Compound, Space group, System, Method, Computed energy band gap [eV], measured
LaLuO₃, P2₁/m, -, PBE+D3, 3.94, "LaLuO3 (Pnma): optical gap 5.6 eV (at an unstated temperature, on a single crystal)"
argutite (GeO₂), -, +1% biaxial strain in the (100) plane, GW (G₀W₀@PBE), 2.82, "unstrained GeO2 (rutile, P42/mnm): band gap 4.68 eV (10 K, optical absorption)"
Ga₃N₂As, P3m1, -0.5% biaxial strain in the (0001) plane, PBEsol, 0.00, -
ordered Si₀.₇₅Ge₀.₂₅O₂, Cmmm, -, HSE06, 5.98, -